DFT results

Within PET-MAD-S 1.6 (machine-learned potential), orthorhombic PtCuPS₂ (space group Cmc2₁, no. 36) is found to have a bulk modulus of 112 GPa.
orthorhombic RbBa₂TaO₅ (space group Immm, no. 71) was studied in PBEsol, where its lowest optical phonon at the zone centre (negative if imaginary) equals 52.84 cm⁻¹, its mean electronic relative permittivity equals 4.229, its mean lattice thermal conductivity at 300 K equals 3.115 W/(m K), its mean lattice thermal conductivity at 300 K with a single isotope of each element equals 3.122 W/(m K) and its long-wavelength refractive index (mean over directions) equals 2.056.
zinc-blende ScN (space group F4̄3m, no. 216) was studied in r2SCAN, where its mean electronic relative permittivity equals 6.062, its long-wavelength refractive index (mean over directions) equals 2.462 and its birefringence (extraordinary less ordinary index) equals 0.000. When ScN (Fm-3m) is measured, the electronic permittivity is 8.3 (film, spectroscopic ellipsometry) and the refractive index is 2.46.
Zr3S2Se4 (space group P-3m1) (-1% biaxial strain in the (0001) plane) was studied in rVV10+SOC, where its energy relative to the unstrained cell equals 2.153 meV/atom and its mean in-plane stress, positive in tension equals -1.351 GPa.
Within PET-MAD-S 1.6 (machine-learned potential), tetragonal CaZn₄ (space group I4/mmm, no. 139) (remark: doubtful: it relaxed to a cell whose proportions differ from the given one's by over 8%) is found to have a shear modulus (Hill average) of 25.21 GPa, a Young's modulus (Hill average) of 65.83 GPa, an elastic constant C11 of 97.15 GPa, an elastic constant C12 of 24.02 GPa, an elastic constant C13 of 47.66 GPa and an elastic constant C33 of 74.84 GPa.
Within r2SCAN+SOC, Ti2HfC (space group P63/mmc) is found to have an energy of formation of -0.54 eV per atom.
Within r2SCAN+D3(BJ), CuSiO3 (space group Pmma) (+3% uniaxial strain along [010], other dimensions held) (remark: not the ground state) is found to have a net moment of 0.20 μB per atom.
Within r2SCAN, trigonal ordered Cs₃TeSe₀.₅S₀.₅ (space group P3, no. 143) is found to have a volume of 47.8 Å³ per atom.
PdGe2 (space group Pnnm) was studied in HSE06, where its volume equals 17.5 Å³ per atom.
monoclinic MgCd₂Zn₃Te₆ (space group Cm, no. 8) was studied in HSE06, where its energy of formation equals -0.66 eV per atom.
orthorhombic TiPt₂ (space group Immm, no. 71) was studied in PBEsol+DMFT, where its largest lasting moment of a d shell in the paramagnet equals 0.106 μB, its largest instantaneous moment of a d shell equals 1.566 μB and its mass enhancement of the quasiparticles equals 1.101.
Within HSE06, LaPt2Au (space group P4/mmm) (remark: without LO-TO splitting) is found to have a top optical phonon of 158 cm⁻¹.
scheelite-type YVO₄ was studied in AM05, where its volume equals 11.7 Å³ per atom. Experiment gives YVO4 (I41/amd) a volume of 13.28 Å³/atom (diffraction).
Within PBEsol+SOC, orthorhombic CuGeO3 (space group Pmma) (-0.5% uniaxial strain along [010]) (remark: not the ground state) is found to have a calculated band gap of 0.00 eV. In the lab, unstrained CuGeO3 (Pmma) shows an optical gap of 3.5 eV (roughly, at an unstated temperature, from the absorption edge).
rhombohedral Si₄GePt₃ (space group R3, no. 146) was studied in PBEsol (remark: without LO-TO splitting), where its top optical phonon equals 339 cm⁻¹.
Within HSE06, tetragonal ZrIr₂Ga (space group P4/mmm, no. 123) is found to have a calculated band gap of 0.00 eV.
tetragonal PtS (+0.75% shear strain between [110] and [001]) was studied in GFN1-xTB (tight binding) (remark: doubtful: it relaxed to a cell whose proportions differ from the given one's by over 8%; without LO-TO splitting), where its top optical phonon equals 370 cm⁻¹.
tetragonal Zn₂PAt (space group I4̄2d, no. 122) was studied in AM05, where its calculated band gap equals 1.24 eV.
hexagonal BaCuSb (space group P6̄m2, no. 187) was studied in vdW-DF2, where its energy of formation equals -0.77 eV per atom.
Within PBEsol, monoclinic Ca₅NbO₆ (space group C2/m, no. 12) is found to have a bulk modulus of 134 GPa.
Within HSE06, Ti4Al3 (space group P6/mmm) (+1.5% shear strain between [1-100] and [0001]) is found to have a calculated band gap of 0.00 eV.
hexagonal CsZnP (space group P6₃/mmc, no. 194) was studied in r2SCAN, where its hole mass (harmonic mean over directions) equals 0.221 m_e.
tetragonal Li₂GeMoN₄ (space group I4̄, no. 82) (+1% biaxial strain in the (001) plane) was studied in r2SCAN (remark: without LO-TO splitting), where its top optical phonon equals 926 cm⁻¹.
Nb2VMoC4 (space group R3m) was studied in PBEsol, where its density of states within about 0.2 eV of the Fermi level equals 0.458 states/eV per atom, its shear modulus (Hill average) equals 201.0 GPa, its Young's modulus (Hill average) equals 500.6 GPa, its elastic constant C11 equals 583.4 GPa, its elastic constant C12 equals 177.8 GPa and its elastic constant C13 equals 220.1 GPa.